First-principles data

[DFT-PBE] FeCoB2 in Pmc21, +2.4% strain along [001], no Poisson relaxation: density of states within about 0.2 eV of the Fermi energy = 0.546 states/eV per atom, spin polarization near the Fermi level = -59.49 %, maximum local spin moment = 1.215 μB, σ (uniaxial, tension positive) = 8.631 GPa
[GW (G₀W₀@PBE)] YNbO4 in P-4m2: calculated bandgap = 2.87 eV [expt.: YNbO4 (C2/c): band gap 4.1 eV (powder, absorption edge and luminescence excitation)]
[DFT-PBEsol] CuPt-ordered In0.5Al0.5P in R3m: average volume per atom = 22.8 A^3/atom
[Tersoff (force field)] ordered Si0.5Ge0.5 in P3m1, at 3 gigapascals (remark: without LO-TO splitting): highest phonon wavenumber at q = 0 (without LO–TO splitting) = 528 1/cm [expt.: Si0.5Ge0.5 (diamond-type random alloy, Fd-3m): highest zone-centre phonon 490 cm⁻¹ (film, 300 K, Raman scattering)]
[PET-MAD-S 1.6 (machine-learned potential)] LiPF4 in P-43m (remark: without LO-TO splitting): highest phonon wavenumber at q = 0 (without LO–TO splitting) = 512 1/cm
[PET-OMat-S (machine-learned potential)] MnCo in Pm-3m, -1.5% biaxial strain parallel to (111): average volume per atom = 11.3 A^3/atom
[PBE+U] LiMnAsO4 in I-4: maximum local spin moment = 4.503 μB
[PBE+D3(BJ)] TlGaSSe in P3m1, +1.5% biaxial strain parallel to (0001): lattice parameter along the a axis = 3.924 Å, c = 15.92 Å, calculated density = 6.025 g/cm³, nearest-neighbor distance averaged over all atoms = 2.556 Å, smallest first-neighbour distance of sulfur = 2.450 Å, maximum first-shell bond length around sulfur = 2.598 Å
[TPSS] Sb6STe8, nanosheet, strained +2.4% along both in-plane axes: IP = 5.07 eV
[B3LYP] PSe in P-3m1, ε_[11-20] = +2.25%, uniaxial (remark: doubtful: the step to a band edge, which was taken from another method's bands, may not hold here): calculated direct band gap = 0.521 eV
[GW (G₀W₀@PBE)] beta-yttrium disilicate in C2/m: calculated bandgap = 6.95 eV
[DFT-PBEsol] ordered Ge0.5625Si0.4375 in Pm, +2.4% biaxial strain parallel to (100): maximum first-shell bond length around silicon = 2.464 Å, lattice strain Δd/d_0 of the (100) planes = -1.220 %
[DFT-r2SCAN] natrite (sodium carbonate), +0.75% biaxial strain parallel to (001) (remark: doubtful): hole effective mass m_h* harmonically averaged over directions = 3.172 m_0
[DFT-r2SCAN] Sc2GaN3 in P4/mmm, at the lattice parameters of Sc2AlN3: C33 = 449.5 GPa, C44 = 177.4 GPa, Poisson's ratio (Hill) = 0.219, v_L (polycrystal) = 9.372 km s⁻¹, transverse sound velocity v_t of the polycrystalline aggregate = 5.623 km s⁻¹, elastic-constant Debye temperature T_D = 846.2 K
[PBE+D3] MgCdZn2O4 in I4/mmm: average volume per atom = 10.9 A^3/atom
[DFT-PBEsol] GaAl2Sb3 in I-4m2: C13 = 39.50 GPa, C33 = 80.55 GPa, C44 = 37.41 GPa, Poisson's ratio (Hill) = 0.265, Vickers hardness H_V from an empirical formula = 4.469 GPa, v_L (polycrystal) = 4.464 km s⁻¹
[DFT-PBEsol] CuAu-I-type GaAs0.5Sb0.5 (remark: doubtful): average volume per atom = 25.6 A^3/atom
[PET-OMat-S+D3(BJ) (machine-learned potential)] CsPbI2Br in Pmmm, started as P21/m: relative energy E_rel (reference: Pmmm structure) = 0.00 meV atom⁻¹
[DFT-PBE] InGaO3 in Pm-3m: calculated bandgap = 0.00 eV [expt.: InGaO3 (β-Ga2O3 type, C2/m): band gap 3.3 eV (approximate)]
[RPBE] spinel cadmium aluminate in Fd-3m: E_form = -2.25 eV atom⁻¹ [expt.: formation enthalpy -1917 kJ/mol (298 K, Kubaschewski's thermochemical tables)]
[DFT-PBEsol] ScSbSeTe2, nanosheet, strained +1.2% along both in-plane axes (remark: doubtful): IP = 5.77 eV
[DFT-PBEsol] VSiC2 in P3m1, -0.8% biaxial strain in the (0001) plane: average volume per atom = 10.7 A^3/atom
[PW91] WGeSi in I4mm: density of states within about 0.2 eV of the Fermi energy = 0.181 states/eV per atom, Fermi velocity averaged over the Fermi surface = 4.701 10⁵ m/s
[DFT-PBEsol] Y2ScInN4 in P2/m: CBM effective mass = 0.26 m_0
[DFT-PBEsol] TaNb3CN3 in Pmm2: maximum first-shell bond length around nitrogen = 2.271 Å
[DFT (LDA)] ordered Mo0.5W0.5S2, nanosheet, strained +3% along both in-plane axes: conduction band minimum below the vacuum level = 4.70 eV
[PBE+D3(BJ)] In4Te2SeS in P3m1, -1.5% biaxial strain parallel to (0001): lattice strain Δd/d_0 of the (0001) planes = 1.070 %
[DFT-PBEsol] In3NPAs in P3m1: calculated density = 5.643 g/cm³, nearest-neighbor distance averaged over all atoms = 2.369 Å, lattice parameter along the a axis = 3.984 Å, c = 9.943 Å, d_avg (In site to first-shell neighbours) = 2.431 Å
[DFT-PBEsol] Sc2InN3 in I4/mmm: lattice parameter along the a axis = 3.202 Å, c = 13.68 Å, calculated density = 5.842 g/cm³, nearest-neighbor distance averaged over all atoms = 2.217 Å
[DFT (LDA)] GaVTe4 in P2/m: net magnetic moment μ = 0.00 μ_B/atom
[DFT (LDA)] MoSTe in R3m, -1.5% biaxial strain parallel to (0001): average volume per atom = 20.0 A^3/atom
[DFT-r2SCAN] HfSiC2 in R3m: average volume per atom = 13.1 A^3/atom